[HSE06+D3] C8H16N2O8S2 (P-1), at 3 GPa: volume = 8.2 Å³/atom; vs experiment: C8H16N2O8S2 (P-1) at ambient pressure: volume 9.32 Å³/atom (295 K, diffraction)
[LDA] Ca2MgO7Si2 (P-421m): volume = 12.1 Å³/atom; vs experiment: volume 12.93 Å³/atom (diffraction)
[r²SCAN] chalcopyrite P2SiZn (I-42d), -1.6% isotropic strain within the (001) plane: volume = 18.6 Å³/atom
[HISS] intermetallic MgPd5Cu2 (I4/mmm): volume = 14.4 Å³/atom
[GGA-PBEsol] calcium gold antimonide CaAu4Sb2 (R-3m): volume = 21.5 Å³/atom
[HSE06] KYbSe2 (P63/mmc): volume = 28.1 Å³/atom; vs experiment: KYbSe2 (R-3m): volume 27.68 Å³/atom (293 K, diffraction)
[r²SCAN] RaSSrTe (P21/m), Pm configuration, 50% heteroatomic pairs: volume = 36.8 Å³/atom
[GGA-PBEsol] VCo2Si3 (R3m): volume = 12.8 Å³/atom
[r2SCAN+D3(BJ)] hafnium zirconium tantalum sulfide HfZrTaS6 (P3m1), at 1 GPa: volume = 20.8 Å³/atom
[GGA-PBEsol] DyAgCu4 (F-43m), -2% biaxial strain in the (111) plane: volume = 14.2 Å³/atom
[r²SCAN] vanadium hafnium tantalum silicide VHf2TaSi4 (Pmmm): volume = 15.7 Å³/atom
[SevenNet-0 (machine-learned potential)] Hf3S (P6322) (remark: doubtful: it relaxed to a cell whose proportions differ from the given one's by over 8%): volume = 20.6 Å³/atom
[GGA-PBEsol] WFeB2 (Pnma): volume = 9.1 Å³/atom
[PET-OMat-S (machine-learned potential)] cesium molybdenum fluoride Cs2MoF5 (P4/mmm): volume = 24.6 Å³/atom
[rev-vdW-DF2] F2MnS6 (C2/m), -2.4% isotropic strain within the (010) plane: volume = 18.1 Å³/atom
[GGA-PBEsol] intermetallic Ta3Mn7FeAl (P3m1): volume = 12.4 Å³/atom
[HSE06] intermetallic Nb7Mo (P4/mmm): volume = 17.4 Å³/atom
[r²SCAN] Nb3MoAs6 (Cm), at 3 GPa: volume = 18.3 Å³/atom
[MACE-MPA-0 (machine-learned potential)] AgCu5P (P4/mmm), +1.2% biaxial strain in the (100) plane: volume = 13.8 Å³/atom
[SevenNet-0 (machine-learned potential)] Ni2O3 (Ia-3): volume = 9.9 Å³/atom
[r²SCAN] zirconium titanium oxide Zr3TiO8 (P-43m): volume = 10.9 Å³/atom
[r²SCAN] CMgN2 (R-3m): volume = 10.9 Å³/atom
[BLYP] gallium arsenide GaAs (P63/mmc): volume = 22.1 Å³/atom; vs experiment: GaAs (F-43m): volume 22.59 Å³/atom (diffraction)
[GGA-PBEsol] La2Ga4Si4ON (P4/mmm): volume = 18.1 Å³/atom